Computed values

HSE06 gives NaSrBiF6 (space group P3) a calculated band gap of 6.6 eV.
r2SCAN+rVV10 gives lead disulfide (space group I4/mcm) a density of 6.42 g/cm³, an energy above competing phases of 27 meV/atom and a cohesive energy of 3.51 eV/atom.
PBE gives PrFe2SiC (space group Cmcm) (no spin) a shear modulus of 87 GPa and a Young's modulus of 221 GPa.
r2SCAN gives Zr₂NiSb₃ (space group P4̄m2) (no spin) a formation energy of -0.5 eV/atom.
r2SCAN+rVV10 predicts that Co₂NBr (space group C2) has a calculated band gap of 0.0 eV.
r2SCAN gives MoMnCo₂₁B₆ (space group F4̄3m) a net magnetic moment of 1.0 μB/atom.
r2SCAN predicts that thallium(I) metaborate (space group R32) has a calculated band gap of 1.2 eV.
r2SCAN gives CrTiSbO₆ (space group P4₂nm) a bulk modulus of 223 GPa.
optB86b-vdW gives PdPtI₄ (space group C2/c) a volume of 32 Å³/atom.
Experiment gives TmTl (Pm-3m) a volume of 24.72 Å³/atom (diffraction). PBE gives TmTl (space group Pm-3m) a volume of 27 Å³/atom.
PBE gives HfTa₄Ge₃B (space group P3̄1m) (no spin) a formation energy of -0.5 eV/atom.
r2SCAN gives Li₂PbO₂ (space group Pm) a density of 6.04 g/cm³ and a cohesive energy of 3.98 eV/atom.